Calculations on Zn2AsBr [No. 3] (+1.6% biaxial (001) strain at constant perpendicular cell length) with PET-MAD-S 1.6+D3(BJ) (machine-learned potential) yield a strain energy of 2.914 meV per atom and an average in-plane normal stress (+ tensile, − compressive) of 1.231 GPa.
With HSE06@PBE, we obtain for InGaS3 [R-3] (+0.75% uniaxial strain along [0001]) a calculated band gap of 1.0 eV. In experiments on unstrained InGaS3 (P61), the band gap is 2.73 eV (imaging spectroscopic ellipsometry).
With DFT-LDA, we obtain for Cd3SeTe2 [No. 156] (P = 3 GPa) a calculated smallest valence-to-conduction band gap at the same k-point of 0.254 eV.
Calculations on ZrTiS4 [No. 164] with PBE+D3(BJ) yield a lowest zone-center optical phonon frequency (negative if imaginary) of 38.44 cm-1.
Calculations on PdNiGe2 [No. 11] ([010] axis strained by -2.25%, remaining dimensions unchanged) with DFT (PBEsol) yield a N(E) within ~0.2 eV of EF of 0.346 states/eV per atom and an axial stress under uniaxial loading (tensile positive) of -4.458 GPa.
Calculations on PtCoNi2Ge2Si2 [No. 6] with PET-OMat-S (machine-learned potential) yield an E_form of -0.4 eV atom⁻¹.
With r2SCAN meta-GGA, we obtain for SrCuOTe [No. 63] a N(E) within ~0.2 eV of EF of 0.508 states/eV per atom.
Calculations on α-alane (AlH3) (+1% uniaxial strain parallel to [0001]) with GW (G0W0 from PBE) yield a calculated smallest valence-to-conduction band gap at the same k-point of 4.289 eV. As measured, unstrained AlH3 (R-3c) has an optical gap of 3.72 eV (powder, UV-vis diffuse reflectance absorption edge).
With PET-OMat-S (machine-learned potential), we obtain for wurtzite CdTe [P63mc] (+2% biaxial strain in the (0001) plane) a lowest zone-center optical phonon frequency (negative if imaginary) of 28.83 cm-1.
Calculations on BaSi2O5 [C2/m] with DFT (PBE) yield a calculated smallest valence-to-conduction band gap at the same k-point of 4.033 eV.
Calculations on ferroelectric LiTaO3 with DFT (PBEsol) yield a V/N of 11 Å3/atom. Experiment gives it a volume of 10.56 Å³/atom (diffraction).
With r2SCAN meta-GGA, we obtain for MgCdZn2O4 [No. 5] (Amm2-ordered) a V/N of 13 Å3/atom.
With DFT (PBE), we obtain for KLiO [No. 216] a D_calc of 2.058 g/cm^3, a mean NN distance of 2.533 Å, a lattice constant a of 5.850 Å and a mean bond length between the Li site and its 4 nearest neighbours of 2.533 Å.
With SevenNet-l3i5 (machine-learned potential), we obtain for W2MoGe3Si3 [No. 8] (-0.75% (001) biaxial strain) a V/N of 14 Å3/atom.
With DFT (PBEsol), we obtain for CdZnSSe [No. 8] an E_form of -0.6 eV atom⁻¹.
Calculations on K4InTaCl12 [R-3m] (+3% biaxial strain in the (0001) plane, other dimensions held) with PET-OMAD-S+D3(BJ) (machine-learned potential) yield a strain energy of 5.106 meV per atom and an average in-plane normal stress (+ tensile, − compressive) of 0.939 GPa.
With GFN1-xTB (tight binding), we obtain for HfTi3N4 [No. 12] (+3% (001) biaxial strain) a V/N of 10 Å3/atom.
With DFT (PBE), we obtain for L12 Ni3Pt [Pm-3m] a magnetic moment per atom of 0.6 Bohr magnetons per atom. In the lab, it shows a saturation moment per atom of 0.415 μB (Cu3Au type, 0 K, ordered state).
Calculations on 2H-AlCuO2 (P = 3 GPa) with LAK yield a V/N of 10 Å3/atom. Measurements on AlCuO2 (P63/mmc) at ambient pressure find a volume of 9.99 Å³/atom (diffraction).
Calculations on PtHg2 [No. 123] (-3% uniaxial strain parallel to [110]) with vdW-DF2 yield a N(E) within ~0.2 eV of EF of 0.312 states/eV per atom, a strain energy of 2.078 meV per atom and an axial stress under uniaxial loading (tensile positive) of -0.801 GPa.
Calculations on AlSb2AsTe5 [No. 156] with DFT-LDA yield an E_form of -0.1 eV atom⁻¹.
Calculations on WS2 [No. 205] with LDA (VWN) (remark: doubtful: it includes the strain energy of another functional's geometry) yield an energy relative to the 2H phase of 652.3 meV per atom.
Calculations on RbCl [Pm-3m] with DFT (PBEsol) yield a static εr of 8. As measured, RbCl (NaCl type, Fm-3m) has a static permittivity of 5.2.
Calculations on ZnMn2Se4 [No. 227] ([001] axis strained by +1.5%, remaining dimensions unchanged) with DFT (PBE) yield a N(E) within ~0.4 eV of EF of 0.499 states/eV per atom, a spin polarization P close to the Fermi level of 36.22 % and a maximum spin magnetic moment on a single atom of 3.673 μ_B.